Simulation summary

Calculations on HgNa₂S₃SeSi [Cm] (lattice parameters set to Ag₂HgSiS₃Se values) with HSE06 yield a calculated minimum direct energy gap of 2.592 eV.

Calculations on IrLaSi [P4/nmm] with PET-OMat-S (machine-learned potential) (remark: without LO-TO splitting) yield a highest Γ-point phonon frequency of 372 cm^-1.

With PBEsol, we obtain for CdSe₄SnZn [I4̄] (remark: without LO-TO splitting) a highest Γ-point phonon frequency of 238 cm^-1.

Calculations on Ge₄Lu₂MnNi₃ [C222] with r2SCAN yield a Poisson's ratio (Hill) of 0.296, a vL (polycrystal) of 4.890 km/s, a S-wave velocity of the polycrystalline material of 2.632 km/s and a θD^el of 351.2 K.

Calculations on VCuAu2 [I-4m2] with PBEsol (remark: not the ground state) yield a density of states within about 0.2 eV of the Fermi energy of 1.140 states/eV per atom, a mean Fermi speed of 1.782 10⁵ m/s, a spin polarization near EF of 59.14 %, a Hill shear modulus of 50.32 GPa, a Young's modulus (Voigt–Reuss–Hill average) of 137.1 GPa and a C11 of 207.4 GPa.

Calculations on Cl₆MgSn [R3̄] with HSE06 yield a θD^el of 279.8 K.

Calculations on AuBiTe2 [R-3m] with r2SCAN (remark: without LO-TO splitting) yield a highest Γ-point phonon frequency of 122 cm^-1.

With r2SCAN, we obtain for LiO₃ (lithium ozonide) [Imm2] a density of states within about 0.4 eV of the Fermi energy of 0.200 states/eV per atom.

Measurements on PbHfO3 (Pbam) find a volume of 14.10 Å³/atom (100 K, diffraction). With LDA, we obtain for PbHfO₃ (lead hafnate) [R3c] a V/N of 13.6 A^3/atom.

With HSE06, we obtain for Co₂MgTa [P4/mmm] (+1.6% (001) biaxial strain) (remark: doubtful) a lowest zone-center optical phonon frequency (negative if imaginary) of 160.9 cm^-1.

Calculations on Nb₅S₆Ta [P3̄1m] with LDA yield a V/N of 15.1 A^3/atom.

Calculations on Br₂CaCl₄Pb₂ [Cm] with r2SCAN+rVV10 yield a formation energy from the elements of -1.80 eV atom⁻¹.